DFT results

At the BEEF-vdW level, dirhenium heptoxide [P2_12_12_1, #19] shows a formation enthalpy of -1.57 eV/atom. In the lab, it shows a formation enthalpy of -1240 kJ/mol.
According to r2SCAN+D3, IrAs3 [Im-3] has a formation enthalpy of -0.51 eV/atom.
At the RPBE level, EuF2 [Fm-3m] shows a formation enthalpy of -3.65 eV/atom. As measured, it has a formation enthalpy of -1188 kJ/mol (298 K, Knudsen effusion with gas dissociation energy).
According to r2SCAN, corrected for spin-orbit coupling, AgVO8I2 [Pccn, #56] has a formation enthalpy of -0.90 eV/atom.
At the DFT-HSE06 level, dipotassium tetraborate [P-1, #2] shows a formation enthalpy of -2.49 eV/atom. In experiments on K2B4O7 (phase not stated), the formation enthalpy is -2.658 eV/atom (polycrystal, 298 K, solution calorimetry).
According to BLYP, calcite-type zinc(II) carbonate has a formation enthalpy of -1.40 eV/atom. Experiment gives ZnCO3 (R-3c) a formation enthalpy of -194.2 kcal/mol (precipitated).
At the revPBE level, Rb4GeP4Se12 [Pca2_1, #29] (remark: it relaxed far from the starting structure) shows a formation enthalpy of -0.55 eV/atom.
At the rev-vdW-DF2 level, MoBr3 [Pmmn] shows a formation enthalpy of -0.55 eV/atom. Experimentally, MoBr3 (phase not stated) has a formation enthalpy of -284 kJ/mol (298 K).
At the DFT-HSE06 level, gold trichloride [P2_1/c, #14] shows a formation enthalpy of -0.31 eV/atom. Measurements on it find a formation enthalpy of -118 kJ/mol (monoclinic, 298.15 K).
According to DFT-HSE06, 2H-tin(IV) sulfide [P-3m1, #164] has a formation enthalpy of -0.44 eV/atom. Experimentally, SnS2 (P-3m1) has a formation enthalpy of -149.8 kJ/mol (berndtite, 298 K).
At the rVV10 level, potassium hexaboride [Pm-3m, #221] shows a formation enthalpy of -0.09 eV/atom.
According to MACE-MPA-0 (a learned potential that was trained on PBE), at its own relaxed structure and not DFT's, anhydrous lithium hydroxide [P4/nmm, #129] has a formation enthalpy of -1.52 eV/atom. When it is measured, the formation enthalpy is -484.93 kJ/mol (298.15 K).
According to r2SCAN0, monoclinic dilithium carbonate has a formation enthalpy of -2.06 eV/atom. Experiment gives it a formation enthalpy of -1215.9 kJ/mol, or -2.1003 eV/atom (298 K).
At the DFT-HSE06 level, Cs2MgSn3Se8 [P212121] (remark: it relaxed far from the starting structure) shows a formation enthalpy of -0.86 eV/atom.
According to vdW-DF-cx, In5CoCe [P4/mmm, #123] has a formation enthalpy of -0.27 eV/atom.
According to r2SCAN-L, CaAlSiN3 [Cc] has a formation enthalpy of -1.42 eV/atom.
At the vdW-DF-cx level, wurtzite-derived zinc silicon nitride shows a formation enthalpy of -0.92 eV/atom.
At the r2SCAN+rVV10 level, WTe2 [Pmn21] shows a formation enthalpy of -0.12 eV/atom. When it is measured, the formation enthalpy is -38 kJ/mol (single crystal, 298.15 K, fluorine combustion calorimetry).
According to DFT-PBEsol, Na6Si3OS8 [P2_1/c, #14] has a formation enthalpy of -1.21 eV/atom.
At the optB88-vdW level, Cs5P5Se12 [P-4] shows a formation enthalpy of -0.64 eV/atom.
According to HSE06+D3, half-Heusler NiYSb has a formation enthalpy of -1.16 eV/atom.
According to r2SCAN-L, antimony(III) fluoride [Ama2, #40] has a formation enthalpy of -2.36 eV/atom. As measured, it has a formation enthalpy of -216.6 kcal/mol (298 K).
At the DFT-HSE06 level, hexagonal perovskite Nb4Ba5O15 shows a formation enthalpy of -3.02 eV/atom.
At the r2SCAN+rVV10, corrected for spin-orbit coupling level, vacancy-ordered double perovskite cesium hexabromotellurate [Fm-3m, #225] shows a formation enthalpy of -1.25 eV/atom.
According to vdW-DF-cx, tetraberyllium boride [P4/nmm, #129] has a formation enthalpy of -0.02 eV/atom. In the lab, Be4B (P4/nmm) shows a formation enthalpy of -18.8 kcal/mol (298 K).
At the vdW-DF3-opt2 level, Ba2V2Te2O11 [P21/m] shows a formation enthalpy of -2.34 eV/atom.
According to LAK, MnGa4 [Im-3m] has a formation enthalpy of -0.06 eV/atom.
According to DFT-r2SCAN, zircon lutetium vanadate has a formation enthalpy of -3.25 eV/atom.
At the r2SCANh level, karrooite (magnesium dititanate) shows a formation enthalpy of -3.31 eV/atom. Measurements on it find a formation enthalpy of -2509 kJ/mol, or -3.251 eV/atom (298 K, NIST-JANAF thermochemical tables).
At the r2SCAN, corrected for spin-orbit coupling level, D024 HfPd3 [P63/mmc] shows a formation enthalpy of -0.88 eV/atom. In experiments on it, the formation enthalpy is -354 kJ/mol.
According to vdW-DF-cx, CdCl2-type NiI2 [R-3m] has a formation enthalpy of -0.11 eV/atom. Measurements on it find a formation enthalpy of -86 kJ/mol (hexagonal).
According to BLYP, TlSe-type thallium indium selenide has a formation enthalpy of -0.55 eV/atom.